Computed values

Crystal & Symmetry & System & Functional & Remark & Average volume per atom [Å^3/atom] & experimental value \\
\hline
CdTl4P4S & R3m & at 1.5 GPa & GGA-PBEsol & - & 26 & - \\
orthorhombic AuTa$_{2}$Zn & No. 35 & - & r²SCAN & - & 17 & - \\
NiAg3 & P4/mmm & - & HSE & - & 16 & - \\
orthorhombic Ga$_{4}$InN$_{5}$ & No. 71 & - & GGA-PBEsol & - & 10 & - \\
monoclinic Cd$_{2}$O$_{3}$Zn & No. 9 & - & r²SCAN50 & - & 14 & - \\
tetragonal S$_{4}$Sr$_{5}$Te & No. 87 & - & BEEF-vdW & - & 30 & - \\
trigonal Br$_{6}$GeRbSb & No. 149 & -1% [0001] uniaxial strain & GGA-PBEsol & - & 37 & - \\
tetragonal I$_{4}$InK$_{3}$ & No. 139 & +3% [100] uniaxial strain & GGA-PBEsol & - & 43 & - \\
trigonal HfOTi & No. 156 & - & DFT-LDA & - & 13 & - \\
WZ InP & - & - & vdW-DF-cx & - & 26 & InP (F-43m): volume = 25.03 Å³/atom (diffraction) \\
orthorhombic FeGe$_{2}$IrSr & No. 22 & - & SevenNet-l3i5 (machine-learned potential) & - & 19 & - \\
cyclohexasulfur (S) & - & - & SevenNet-l3i5+D3(BJ) (machine-learned potential) & doubtful: it relaxed to a cell whose proportions differ from the given one's by over 8% & 22 & volume = 23.56 Å³/atom (183 K, diffraction) \\
rhombohedral Bi$_{3}$SbSe$_{2}$Te$_{4}$ & No. 160 & +0.75% [1$\bar{1}$00] uniaxial strain & PET-OMat-S+D3(BJ) (machine-learned potential) & - & 32 & - \\
AgCuGa2O4 & P-6m2 & at 3 GPa & GGA-PBEsol & - & 11 & - \\
gamma''-NbNi3 & I4/mmm & - & DFT-LDA & - & 12 & volume = 12.14 Å³/atom (diffraction) \\
CsRb$_{2}$KI$_{4}$ & Cmmm & - & PET-MAD-S 1.6 (machine-learned potential) & - & 51 & - \\
trigonal HfMnN$_{2}$ & No. 156 & - & SevenNet-0 (machine-learned potential) & - & 12 & - \\
TlSiS3 & P-31m & - & HSE06+D3(BJ) & - & 21 & - \\
rhombohedral Hf$_{2}$W$_{3}$ & No. 166 & - & r²SCAN & - & 18 & - \\
RbAg2RhF6 & R-3 & +0.8% biaxial strain in the (11-20) plane & r²SCAN+D3(BJ)-ATM+SOC & - & 16 & - \\
half-Heusler NbIrGe & F-43m & - & PET-MAD-S 1.6 (machine-learned potential) & - & 18 & NbIrGe (Pnma): volume = 15.52 Å³/atom (diffraction) \\
TiO3 & R-3m & - & GGA-PBEsol & - & 14 & - \\
RbKTl2BrCl3 & Pm & - & HSE & - & 36 & - \\
antiperovskite Ca$_{3}$NSb & - & - & PET-OMAD-S+D3(BJ) (machine-learned potential) & - & 21 & volume = 22.87 Å³/atom (diffraction) \\